Computed values

Calculations on Ga2InN2Sb [P3m1] with rev-vdW-DF2 yield a density of states within about 0.2 eV of the Fermi energy of 0.197 states/eV per atom.
Calculations on Cu₃NbSe₃S [R3m] (+2% biaxial strain in the (11-20) plane) with PBE+D3(BJ)-ATM yield an effective mass of electrons of 1.11 m_0.
Calculations on ScMoGa₂ [Pmm2] with DFT-PBEsol yield a lattice constant a of 2.858 Å, a lattice parameter b of 4.492 Å, a lattice constant c of 5.218 Å, a mass per unit volume of 6.949 g/cm3, an average nearest-neighbour interatomic distance of 2.768 Å and a shortest Ga–neighbor distance in the first coordination shell of 2.720 Å.
Calculations on Mg₂CdAsCl₃ [P4/mmm] with DFT-PBE yield a G_H of 27.79 GPa, a VRH Young's modulus of 70.10 GPa, an elastic constant C11 of 86.39 GPa, an elastic constant C12 of 22.75 GPa, an elastic constant C13 of 30.39 GPa and an elastic constant C33 of 104.2 GPa.
With DFT (LDA), we obtain for Ni₃Cu₂Al₅ [P4/mmm] (+3% uniaxial strain along [110]) a theoretical energy gap of 0.0 eV.
With DFT-PBEsol, we obtain for Ba₂SrZr₂Nb₂O₁₂ [R3̄m] (remark: doubtful: the result may have an error that comes from the set-up or the analysis) an effective mass of electrons of 0.57 m_0.
Calculations on an atomically thin sheet of WMoSeS₂Te (+0.8% uniaxial strain along a shortest lattice vector) with DFT-PBE yield a theoretical energy gap of 1.4 eV.
Calculations on β-tin nitride [P6₃/m] (started as P63) with DFT-PBEsol yield an atomic volume of 17 A^3/atom.
With PBE+U, we obtain for Cr₃SbO₇ [R3m] an E_form of -1.9 eV per atom.
Calculations on an atomically thin sheet of CrSbS₃ (chromium antimony trisulfide) (+2.4% biaxial strain in its plane) with HSE03 yield a theoretical energy gap of 0.0 eV.
Calculations on In₂Ga₃Al₃N₈ [Cm] (+1.5% uniaxial strain along [001]) with DFT-PBE yield a largest In–ligand distance in the first coordination shell of 2.162 Å and a mean lateral strain ε_lat of -0.389 %.
With RPBE, we obtain for Ba₂OCl₂ [Cmmm] an atomic volume of 30 A^3/atom.
Calculations on WMoSe₄ [P6̄m2] (-0.8% biaxial strain in the (0001) plane) with GFN1-xTB (tight binding) (remark: doubtful: it relaxed to a cell whose proportions differ from the given one's by over 8%; without LO-TO splitting) yield an ω_max(Γ) of 308 1/cm.
Calculations on CsTlP₂S₆ [Imm2] with PET-OMat-S+D3(BJ) (machine-learned potential) yield an atomic volume of 27 A^3/atom.
Calculations on TiSe2O6 [P21/c] (-1.5% biaxial strain in the (100) plane) with SevenNet-0 (machine-learned potential) yield an atomic volume of 15 A^3/atom. When unstrained TiSe2O6 (P21/c) is measured, the volume is 13.75 Å³/atom (diffraction).
Calculations on γ-silicon nitride (-0.8% biaxial strain in the (001) plane) with PBE+D3(BJ) yield a theoretical minimum direct band gap of 3.317 eV. In experiments on unstrained Si3N4 (cubic spinel, Fd-3m), the band gap is 4.8 eV (powder, soft X-ray absorption and emission spectroscopy).
Calculations on Ga₇PSb₆ [R3m] with r²SCAN+SOC yield a theoretical energy gap of 0.0 eV.
Calculations on Sb [Pm-3m] with WC yield an atomic volume of 29 A^3/atom. In the lab, Sb (Pm-3m) shows a volume of 31.55 Å³/atom (diffraction).
Calculations on ScInAlN₃ [Cm] (-3.6% biaxial strain in the (001) plane) with PET-OMAD-S (machine-learned potential) yield an E(ε) − E(0) of 28.11 meV atom⁻¹ and a mean in-plane stress σ_∥ (positive = tensile) of -9.936 GPa.
With DFT-PBE, we obtain for Tm₆Co₂In [Immm] an atomic volume of 24 A^3/atom.
With PW91, we obtain for YPtBi [F-43m] (+1.6% uniaxial strain along [001], other dimensions held) (remark: without LO-TO splitting) an ω_max(Γ) of 151 1/cm.
Calculations on ScNbO₄ (scandium niobate) [P4̄m2] (on the lattice of YNbO4) with DFT-PBEsol yield a theoretical energy gap of 1.9 eV. As measured, unstrained ScNbO4 (monoclinic wolframite-type, P2/c) has a band gap of 4.8 eV (powder, UV-vis diffuse reflectance).
Calculations on La2MnCoSi2 [P-4m2] (+2.4% uniaxial strain along [110]) with MACE-MPA-0 (machine-learned potential) yield an atomic volume of 21 A^3/atom.
Calculations on VCoAg [Imm2] (-1.5% biaxial strain in the (001) plane) with LAK (remark: doubtful) yield a density of states within about 0.2 eV of the Fermi energy of 1.050 states/eV per atom and an average Fermi velocity of 1.770 10⁵ m/s.
With MACE-MPA-0 (machine-learned potential), we obtain for Sn₄PbGe₃ [Pm] a G_H of 12.26 GPa and a VRH Young's modulus of 32.99 GPa.
Calculations on B2 FeRh [Pm-3m] with CHGNet 0.3.0 (machine-learned potential) yield an atomic volume of 14 A^3/atom. In experiments on it, the volume is 13.41 Å³/atom (diffraction).
With PBE+D3(BJ), we obtain for tetradymite-type Sb₂SeTe₂ (+1.5% biaxial strain in the (0001) plane) a minimum optical phonon frequency ω_min at the Γ point (imaginary modes negative) of 49.14 1/cm.
With DFT (LDA), we obtain for cubic cesium lead fluoride [Pm3̄m] (-2% biaxial strain in the (001) plane) an atomic volume of 20 A^3/atom. Measurements on unstrained CsPbF3 (Pm-3m) find a volume of 22.12 Å³/atom (diffraction).
Calculations on Ba₂TiSnO₆ [P4/mmm] (-0.75% biaxial strain in the (110) plane) with DFT-PBEsol yield a lattice constant a of 4.062 Å, a lattice constant c of 8.037 Å, a mass per unit volume of 6.729 g/cm3, an average nearest-neighbour interatomic distance of 2.159 Å, a shortest Ti–neighbor distance in the first coordination shell of 1.934 Å and a largest Ti–ligand distance in the first coordination shell of 2.031 Å.
With DFT (LDA), we obtain for TaWC2 [C2/m] a density of states within about 0.2 eV of the Fermi energy of 0.339 states/eV per atom.
Calculations on NaAgAl₂S₄ [C2/m] (at 1 GPa) with PET-OMat-S (machine-learned potential) yield an atomic volume of 18 A^3/atom.
Calculations on KZnP [P6₃/mmc] (+2% biaxial strain in the (0001) plane) with DFT-PBE yield a strain along the (0001) plane normal of -0.735 %.